DFT results

PbSrZr2O6 in P4/mmm, No. 123, at 9 GPa by PET-OMat-S (machine-learned potential) => cell volume per atom 14 Å³/atom
rock-salt TiC in Fm-3m, at 9 GPa by GFN1-xTB (tight binding) => cell volume per atom 9 Å³/atom [experiment: TiC (Fm-3m) at ambient pressure: volume 10.13 Å³/atom (diffraction)]
ordered GaP0.25As0.75 in P-43m, No. 215 by DFT (r2SCAN) => lowest zone-center optical phonon frequency (negative if imaginary) 88.55 1/cm
AuIn2Sb2 in P-1, No. 2, -1.5% (001) biaxial strain by DFT (PBEsol) => cell volume per atom 24 Å³/atom
Cd3S2Se in P3m1, No. 156 by BLYP => theoretical min. direct gap 0.860 eV
Fe5CoSi5 in C2/m, No. 12 by DFT (PBE) => cell parameter a 9.709 Å, unit-cell edge length b 7.434 Å, unit-cell edge length c 7.432 Å, interaxial angle β in the conventional cell 110.1 degrees
epsilon-AuSn2, +0.75% (001) biaxial strain by SCAN => density of electronic states g(E) within roughly 0.4 eV on either side of the Fermi level 0.353 states/eV per atom
CdHgZnTe3 in Imm2, No. 44 by GW (G0W0@PBEsol) => theoretical band-gap energy 0.9 eV
ordered In1.5Al1.5N2Sb in P3m1, No. 156 by rev-vdW-DF2 => cell parameter a 3.215 Å, unit-cell edge length c 23.31 Å, mass per unit volume 5.769 g/cc, average distance from each atom to its closest neighbor 2.219 Å
CuAu-ordered GaAlAs2 in P-4m2, +2% biaxial strain in the (001) plane by GFN1-xTB (tight binding) => lowest zone-center optical phonon frequency (negative if imaginary) 61.41 1/cm
YbZnS2 in R-3m by DFT (PBE) => me* 0.32 m_0
Si2CGe in P3m1, No. 156, +0.5% (0001) biaxial strain by DFT (PBEsol) => density of electronic states g(E) within roughly 0.4 eV on either side of the Fermi level 0.225 states/eV per atom, strain-induced change in total energy 0.311 meV atom⁻¹, mean in-plane stress σ∥ (positive = tensile) 0.765 GPa